Simulation summary

When In2AlAs2Sb in #44 ([001] axis strained uniaxially by -3%) is calculated with DFT-PBEsol, the longest distance from Sb to its first shell of neighbours is 2.766 Å and the mean transverse strain is 1.065 %.
When the vanadium cobalt silicide VCoSi in #189 is calculated with PET-OMat-S (machine-learned potential), the bulk modulus is 194 GPa.
We ran MEAM (force field) on intermetallic Fe4CoNi3 in #139 (remark: without LO-TO splitting) and found that its highest zone-center phonon frequency is 306 cm⁻¹.
We ran LAK on Sn3S4Se2 in #156 (+1.2% (0001) biaxial strain) (remark: doubtful: it includes the strain energy of another functional's geometry) and found that its energy relative to the unstrained cell is -2.975 meV/atom.
When the bismuth niobium telluride BiNbTe4 in #11 (1 GPa) is calculated with r2SCAN+D3(BJ), the lattice constant a is 6.730 Å, the lattice constant b is 3.707 Å, the lattice constant c is 14.04 Å, the density is 7.702 g/cm³, the mean distance to the nearest neighbour is 2.858 Å and the shortest distance from Te to its first shell of neighbours is 2.759 Å.
We ran SevenNet-l3i5+D3(BJ) (machine-learned potential) on the hafnium zirconium oxide HfZr4O10 in #139 (-1.5% (001) biaxial strain) and found that its volume is 10.9 Å³ per atom.
When CdZn3S3Te in #156 is calculated with PET-OMAD-S (machine-learned potential), the elastic constant C44 is 18.83 GPa, the Poisson's ratio (Hill average) is 0.326, the longitudinal speed of sound in a polycrystal is 4.393 km/s, the transverse speed of sound in a polycrystal is 2.230 km/s and the elastic Debye temperature is 262.9 K.
When Ge2BiSbTe5 in #160 is calculated with rev-vdW-DF2, the volume is 31.3 Å³ per atom.
When CuAu-ordered Ga2AsSb in P-4m2 (+2.4% biaxial strain in the (001) plane) is calculated with r2SCAN+SOC, the volume is 26.4 Å³ per atom.
We ran rev-vdW-DF2 on GeBi4Te7 in P-3m1 (-1.5% biaxial strain in the (0001) plane) and found that its volume is 33.1 Å³ per atom.
We ran rev-vdW-DF2 on the molybdenum rhenium sulfide Mo3ReS8 in #44 (-1% (010) biaxial strain) and found that its volume is 17.5 Å³ per atom.
We ran SevenNet-0 (machine-learned potential) on the zirconium phosphide ZrP in #225 and found that its volume is 18.6 Å³ per atom. When it is measured, the volume is 18.30 Å³/atom (diffraction).
We ran DFT-PBE on ZrVSiGe in #25 (at the lattice parameters of ZrTiSiGe) and found that its density of states within about 0.2 eV of the Fermi level is 0.600 states/eV per atom.
We ran DFT (LDA) on Hf2SSe3 in #156 and found that its mean electron effective mass is 0.44 electron masses.
We ran PET-OMAD-S+D3(BJ) (machine-learned potential) on As2STe2 in #160 and found that its shear modulus (Hill average) is 21.60 GPa, its Young's modulus (Hill average) is 57.71 GPa, its elastic constant C11 is 88.50 GPa, its elastic constant C12 is 46.84 GPa, its elastic constant C13 is 50.80 GPa and its elastic constant C33 is 62.43 GPa.
When 3C-SiC in F-43m is calculated with DFT-PBEsol (remark: doubtful: it includes the strain energy of another functional's geometry), the energy relative to the P3m1 structure is 0.23 meV/atom.